## MnSiN2 [#33], under biaxial strain of +1% in the (010) plane, other dimensions fixed
DFT (r2SCAN) results
direction-averaged hole mass m_h (harmonic mean): 1.358 m₀
maximum site-projected spin moment: 4.286 μ_B
strain energy: 2.773 meV atom⁻¹
average in-plane stress (σ_xx + σ_yy)/2 (tensile > 0): 4.321 GPa

## SrPbRu2O6 [#121], (100) plane strained biaxially by +0.8%
MACE-MPA-0 (machine-learned potential) results
volume: 13 Å3/atom

## Na2SnO3 [#63]
DFT-LDA results
remark: doubtful: it includes the strain energy of another functional's geometry
formation energy per atom: -1.8 eV atom⁻¹
measured: Na2SnO3 (phase not stated): formation enthalpy = -276 kcal/mol, or -1.99 eV/atom (298 K)

## PbHfSi2O8 [Imm2]
DFT (r2SCAN) results
volume: 10 Å3/atom

## GaInP2 [P3m1]
PET-OMAD-S (machine-learned potential) results
volume: 23 Å3/atom

## Mg2HfTiO6 [#25]
DFT (PBE) results
lowest Γ-point phonon frequency excluding acoustic modes (imaginary reported as negative): 25.65 cm-1
average electronic part of the relative permittivity: 3.811
isotropically averaged refractive index n(λ → ∞): 1.952

## ZrSn3S6Te2 [#8], under biaxial strain of +3.6% in the (001) plane, other dimensions fixed
DFT (PBE) results
remark: doubtful
strain energy: 10.30 meV atom⁻¹

## BaSrTi2O6 [#123]
DFT (PBEsol) results
remark: doubtful
direction-averaged hole mass m_h (harmonic mean): 1.132 m₀

## TaO2 [Fm-3m], at 6 GPa
DFT (PBEsol) results
calculated electronic band gap: 0.0 eV
measured: TaO2 (P42/mnm): band gap = 0.3 eV (film, spectroscopic ellipsometry)

## ordered Cd0.5Zn0.5Se [#160]
Stillinger-Weber (force field) results
Hill-averaged shear modulus G_H: 30.04 GPa
VRH Young's modulus: 77.27 GPa
elastic tensor component C11: 112.5 GPa
elastic tensor component C12: 43.00 GPa
elastic tensor component C13: 34.60 GPa
elastic tensor component C33: 95.82 GPa

## HfMoCN [#156]
MACE-MPA-0 (machine-learned potential) results
formation energy per atom: -0.6 eV atom⁻¹

## δ-AuSn, under uniaxial strain of -2% in the [1-100] direction
DFT (PBEsol) results
calculated electronic band gap: 0.0 eV
measured: unstrained AuSn (B8_1, P63/mmc): band gap = 0 eV (a metal, no gap)

## MnZnSSe [Cm]
DFT (PBE) results
remark: doubtful
electron band mass: 1.34 m₀

## wurtzite Si0.5Ge0.5, under uniaxial strain of +2.4% in the [11-20] direction
PET-OMAD-S (machine-learned potential) results
strain energy: 4.245 meV atom⁻¹
σ_uniaxial (tensile > 0): 2.667 GPa

## Hf3Si3N8 [#166]
HSE06@PBE results
calculated E_g^dir: 3.104 eV

## CdMgGa4O8 [#216], (001) plane strained biaxially by -2%
DFT (PBEsol) results
strain energy: 5.132 meV atom⁻¹
average in-plane stress (σ_xx + σ_yy)/2 (tensile > 0): -3.652 GPa

## MoSe2, ultrathin sheet
DFT (r2SCAN) results
ionization energy: 5.5 eV

## cubic elpasolite K2NaCrF6
PW91 results
total magnetic moment per atom: 0.3 μ_B/atom

## WNbAl10 [#149], under uniaxial strain of -2% in the [0001] direction
DFT (PBEsol) results
strain energy: 4.698 meV atom⁻¹
σ_uniaxial (tensile > 0): -4.725 GPa

## MnZnO3 [#155], (0001) plane strained biaxially by +1.5%
DFT-LDA results
remark: doubtful
electron band mass: 3.08 m₀

## Nd2AlGaO6 [R-3], at 15 GPa
DFT (PBE) results
remark: doubtful
direction-averaged hole mass m_h (harmonic mean): 6.748 m₀

## BaMgF2Cl2 [Cm]
DFT (r2SCAN) results
remark: doubtful
direction-averaged hole mass m_h (harmonic mean): 2.163 m₀

## Ni6Si2Ge [#174], P = 5 GPa
DFT (PBEsol) results
remark: doubtful: the k-mesh, or the interpolation on it, may be too coarse
lattice parameter a: 6.370 Å
unit-cell parameter c: 2.748 Å
distance from nickel to the furthest atom in its first coordination sphere: 2.748 Å

## LaIr2Si2 [#129], under uniaxial strain of +1% in the [001] direction
DFT (PBE) results
strain energy: 0.844 meV atom⁻¹
σ_uniaxial (tensile > 0): 1.673 GPa

## WVS4 [#187]
r2SCAN+rVV10 results
density of states within about 0.2 eV of the Fermi energy: 0.141 states/eV per atom
near-E_F spin polarization: -57.34 %
maximum site-projected spin moment: 0.839 μ_B

## HfPN3 [Amm2]
vdW-DF-cx results
volume: 14 Å3/atom

## ordered Sn0.75Ge0.25 [#115], (001) plane strained biaxially by -2.4%
DFT (r2SCAN) results
density of states within about 0.2 eV of the Fermi energy: 0.045 states/eV per atom
strain energy: 9.298 meV atom⁻¹
average in-plane stress (σ_xx + σ_yy)/2 (tensile > 0): -2.032 GPa

## Pt4Pd2GeSi2 [#71], under uniaxial strain of -1.5% in the [010] direction
DFT (PBEsol) results
volume: 16 Å3/atom

## rock-salt BaS [Fm-3m], +0.5% biaxial strain in the (001) plane
SevenNet-l3i5 (machine-learned potential) results
strain energy: 0.457 meV atom⁻¹
average in-plane stress (σ_xx + σ_yy)/2 (tensile > 0): 0.430 GPa

## PbCdSTe [#123], P = 0.5 GPa
DFT (PBEsol) results
calculated electronic band gap: 0.0 eV

## Bi3SbTe6 [#160], under biaxial strain of -2.4% in the (0001) plane, other dimensions fixed
PBE+D3(BJ) results
mean nearest-neighbour (NN) spacing: 3.052 Å
shortest Te nearest-neighbour distance: 2.986 Å
distance from tellurium to the furthest atom in its first coordination sphere: 3.200 Å

## In2O3 [P-4m2]
hybrid DFT (HSE06) results
calculated electronic band gap: 0.0 eV
measured: In2O3 (Ia-3): optical gap = 3.75 eV (undoped)